First-principles data

When GeOS in P4/nmm is calculated with r2SCAN+rVV10, the formation energy from the elements is -0.42 eV per atom.

We ran GGA-PBEsol on Ti2ZrMoC4 in C2/m ((001) biaxial strain, ε = +1.5%) and found that its cell volume per atom is 10.8 Å3/atom.

Experimentally, YHg (Pm-3m) has a volume of 24.96 Å³/atom (diffraction). When YHg in Pm-3m is calculated with CHGNet 0.3.0 (machine-learned potential), the cell volume per atom is 26.0 Å3/atom.

We ran optB88-vdW on VMoC2 in P4/mmm and found that its computed E_gap is 0.00 eV.